[r²SCAN] Ir₅Al₄Si₂ (P3̄m1): cell volume per atom = 14 Å³/atom
[r²SCAN] W₂MoSn (P4/nmm): cell volume per atom = 17 Å³/atom
[r²SCAN] CeNbO4 (I41/amd): cell volume per atom = 16 Å³/atom; vs measured: CeNbO4 (C2/c): volume = 13.52 Å³/atom (diffraction)
[r²SCAN] Li5Ba6Cu5MgGe4Si2S24 (P1): cell volume per atom = 23 Å³/atom
[r²SCAN] NbNi₆As (Pm3̄m): cell volume per atom = 12 Å³/atom
[r²SCAN] ZnB₆N₆ (Cm): cell volume per atom = 15 Å³/atom
[r²SCAN] TaPd₅Te₂ (I4/mmm): cell volume per atom = 20 Å³/atom
[optB86b-vdW] NbTe₂I₂ (C2/m): cell volume per atom = 33 Å³/atom
[r2SCAN+rVV10] Tl₂ZnGeTe₄ (I4̄2m): cell volume per atom = 30 Å³/atom
[r²SCAN] LiHgZn₃InS₆ (Pm): cell volume per atom = 20 Å³/atom
[r²SCAN] Sm₄IrTl (F4̄3m): cell volume per atom = 28 Å³/atom
[r²SCAN] Ca3Lu2O6 (C2/m): cell volume per atom = 14 Å³/atom
[r²SCAN] La₁₅RuO₁₆Se₄S₈ (Pmm2): cell volume per atom = 20 Å³/atom
[r²SCAN] Be₁₃C₅N₂ (I4̄m2): cell volume per atom = 7 Å³/atom
[r²SCAN] CoNiPt₂ (P4/mmm): cell volume per atom = 13 Å³/atom
[r²SCAN] Ba₂InPaO₆ (R3̄): cell volume per atom = 16 Å³/atom
[r²SCAN] KBa6GdZr2Ti6O24 (Cm): cell volume per atom = 13 Å³/atom
[r²SCAN] Ba2Cd3O5 (C2/m): cell volume per atom = 16 Å³/atom
[r²SCAN] NaCa₁₄B₅N₁₅ (P4): cell volume per atom = 14 Å³/atom
[r2SCAN+rVV10] Pd₅InAl₂ (Pbam): cell volume per atom = 15 Å³/atom
[r²SCAN] Y₂Zr₅O₁₃ (P1): cell volume per atom = 12 Å³/atom
[r²SCAN] Mo₈N₇ (P6̄m2), no spin: cell volume per atom = 11 Å³/atom
[r²SCAN] Ti₃GaAlC₂ (P3m1): cell volume per atom = 14 Å³/atom
[r²SCAN] Lu₂Sc₄WN₈ (Cm): cell volume per atom = 12 Å³/atom